Calculated properties

[r2SCAN] KCoMn2S4 (P2/c) (remark: the magnetic order is undecided): maximum local moment m_max = 3.90 Bohr magnetons, magnetisation μ0M = 0.34 T, spin polarization ratio at the Fermi energy (absolute value) = 100 %
[r2SCAN] SnFeBa2O6 (I4mm): maximum local moment m_max = 3.12 Bohr magnetons, magnetisation μ0M = 0.35 T, energy change from FM to the most stable non-FM ordering = 7.3 meV per magnetic atom
[r2SCAN] OsCoZr2 (Fm-3m): maximum local moment m_max = 1.57 Bohr magnetons, magnetisation μ0M = 0.19 T, spin polarization ratio at the Fermi energy (absolute value) = 60 %, energy change from FM to the most stable non-FM ordering = 44 meV per magnetic atom
[r²SCAN+U] Ni2MoO6 (P-31m): maximum local moment m_max = 1.20 Bohr magnetons, magnetisation μ0M = 0.27 T, spin polarization ratio at the Fermi energy (absolute value) = 100 %, energy change from FM to the most stable non-FM ordering = 13 meV per magnetic atom
[r2SCAN] Co8Al (I4/mmm): maximum local moment m_max = 1.84 Bohr magnetons, magnetisation μ0M = 1.61 T, spin polarization ratio at the Fermi energy (absolute value) = 49 %, energy change from FM to the most stable non-FM ordering = 111 meV per magnetic atom
[r2SCAN] Sc3Ni2As2 (R-3m) (remark: the magnetic order is undecided): maximum local moment m_max = 0.42 Bohr magnetons, magnetisation μ0M = 0.06 T, spin polarization ratio at the Fermi energy (absolute value) = 14 %, energy change from FM to the most stable non-FM ordering = 0.0 meV per magnetic atom
[r²SCANh] MoCuK2F6 (P-3m1): maximum local moment m_max = 1.66 Bohr magnetons, magnetisation μ0M = 0.00 T, energy change from FM to the most stable non-FM ordering = -9 meV per magnetic atom
[r2SCAN] Ti2Nb2S7 (P3m1) (remark: the magnetic order is undecided): maximum local moment m_max = 0.58 Bohr magnetons, magnetisation μ0M = 0.18 T, spin polarization ratio at the Fermi energy (absolute value) = 24 %, energy change from FM to the most stable non-FM ordering = 0.0 meV per magnetic atom
[r2SCAN] CoTcReP (I-4) (remark: the magnetic order is undecided): maximum local moment m_max = 0.72 Bohr magnetons, magnetisation μ0M = 0.00 T, spin polarization ratio at the Fermi energy (absolute value) = 0.0 %, energy change from FM to the most stable non-FM ordering = -2 meV per magnetic atom
[r2SCAN] CdGd2Se4 (Fd-3m): maximum local moment m_max = 6.99 Bohr magnetons, magnetisation μ0M = 0.00 T, energy change from FM to the most stable non-FM ordering = -2 meV per magnetic atom
[r2SCAN] zincblende manganese selenide (F-43m): maximum local moment m_max = 4.25 Bohr magnetons, magnetisation μ0M = 0.00 T, energy change from FM to the most stable non-FM ordering = -137.1 meV per magnetic atom
[r²SCAN+U+rVV10] Fe2O3 (C2/m): maximum local moment m_max = 3.90 Bohr magnetons, magnetisation μ0M = 0.00 T, energy change from FM to the most stable non-FM ordering = -261 meV per magnetic atom; vs measured: Fe2O3 (α, corundum, R-3c): ordered moment 5 μB (for Fe); Fe2O3 (γ): saturation magnetisation 0.52 T (298 K)
[r2SCAN] RbCo3H6 (C2/m) (remark: the magnetic order is undecided): maximum local moment m_max = 1.22 Bohr magnetons, magnetisation μ0M = 0.42 T, spin polarization ratio at the Fermi energy (absolute value) = 100 %, energy change from FM to the most stable non-FM ordering = 1 meV per magnetic atom
[r²SCAN+U+rVV10] FeKBr4 (I-42m): maximum local moment m_max = 3.90 Bohr magnetons, magnetisation μ0M = 0.28 T, energy change from FM to the most stable non-FM ordering = 2 meV per magnetic atom
[r²SCAN+U] Mn2O(SO4) (C2/m): maximum local moment m_max = 4.07 Bohr magnetons, magnetisation μ0M = 0.00 T, energy change from FM to the most stable non-FM ordering = -45 meV per magnetic atom
[r2SCAN] RuMg2LaO6 (P21): maximum local moment m_max = 1.52 Bohr magnetons, magnetisation μ0M = 0.00 T, energy change from FM to the most stable non-FM ordering = -23 meV per magnetic atom
[r2SCAN] TaMn2B (Fm-3m): maximum local moment m_max = 1.21 Bohr magnetons, magnetisation μ0M = 0.52 T, spin polarization ratio at the Fermi energy (absolute value) = 100 %, energy change from FM to the most stable non-FM ordering = 18.4 meV per magnetic atom
[r²SCAN+rVV10] CsAgCoTe2 (Cccm): maximum local moment m_max = 2.21 Bohr magnetons, magnetisation μ0M = 0.00 T, energy change from FM to the most stable non-FM ordering = -178 meV per magnetic atom
[r²SCAN+U] NaNiO2 (Pna21): maximum local moment m_max = 1.84 Bohr magnetons, magnetisation μ0M = 0.00 T, energy change from FM to the most stable non-FM ordering = -140.5 meV per magnetic atom; vs measured: NaNiO2 (monoclinic Jahn-Teller distorted layered structure, C2/m): ordered moment 1 μB (powder, for Ni, neutron diffraction)
[r2SCAN] WHfBa2O6 (Fm-3m): maximum local moment m_max = 0.74 Bohr magnetons, magnetisation μ0M = 0.00 T, spin polarization ratio at the Fermi energy (absolute value) = 0.0 %, energy change from FM to the most stable non-FM ordering = -80 meV per magnetic atom
[r2SCAN] Mn2EuSb2 (P-3m1) (remark: the magnetic order is undecided): maximum local moment m_max = 6.88 Bohr magnetons, magnetisation μ0M = 0.60 T, spin polarization ratio at the Fermi energy (absolute value) = 92 %, energy change from FM to the most stable non-FM ordering = -138 meV per magnetic atom
[r2SCAN] FeAsSe (P2/m): maximum local moment m_max = 1.10 Bohr magnetons, magnetisation μ0M = 0.00 T, spin polarization ratio at the Fermi energy (absolute value) = 19 %, energy change from FM to the most stable non-FM ordering = -31 meV per magnetic atom
[r2SCAN] Heusler Rh2MnGe (Fm-3m): maximum local moment m_max = 3.87 Bohr magnetons, magnetisation μ0M = 1.06 T, spin polarization ratio at the Fermi energy (absolute value) = 83 %, energy change from FM to the most stable non-FM ordering = 144.5 meV per magnetic atom; vs measured: saturation moment per atom 1.155 μB (saturation magnetisation)
[r2SCAN] CuSO4 (P-1): maximum local moment m_max = 0.71 Bohr magnetons, magnetisation μ0M = 0.00 T, energy change from FM to the most stable non-FM ordering = -8 meV per magnetic atom; vs measured: CuSO4 (Pnma): ordered moment 0.83 μB (for Cu, 4.2 K)
[r2SCAN] Ag5H2F12 (C2/m) (remark: the magnetic order is undecided): maximum local moment m_max = 0.57 Bohr magnetons, magnetisation μ0M = 0.05 T, energy change from FM to the most stable non-FM ordering = -20 meV per magnetic atom
[r2SCAN] CuMgMn4Ge2O12 (P1): maximum local moment m_max = 3.98 Bohr magnetons, magnetisation μ0M = 0.29 T, energy change from FM to the most stable non-FM ordering = -41 meV per magnetic atom
[r2SCAN] VHfO4 (Imma): maximum local moment m_max = 0.67 Bohr magnetons, magnetisation μ0M = 0.00 T
[r2SCAN] Sn3Mg2Y3 (P63/mcm): maximum local moment m_max = 0.09 Bohr magnetons, magnetisation μ0M = 0.05 T, spin polarization ratio at the Fermi energy (absolute value) = 1 %
[r²SCAN+U] Fe2Mn3ZnO8 (Imm2): maximum local moment m_max = 3.96 Bohr magnetons, magnetisation μ0M = 0.38 T, energy change from FM to the most stable non-FM ordering = -79 meV per magnetic atom
[r2SCAN] Fe2BiPbAgS6 (Imm2): maximum local moment m_max = 3.46 Bohr magnetons, magnetisation μ0M = 0.00 T, energy change from FM to the most stable non-FM ordering = -408 meV per magnetic atom
[r2SCAN] FeLiTe2 (I-42d): maximum local moment m_max = 3.47 Bohr magnetons, magnetisation μ0M = 0.00 T, energy change from FM to the most stable non-FM ordering = -404 meV per magnetic atom
[PBE] CsEuI3 (Pnma): maximum local moment m_max = 6.91 Bohr magnetons, magnetisation μ0M = 0.32 T, energy change from FM to the most stable non-FM ordering = 0.0 meV per magnetic atom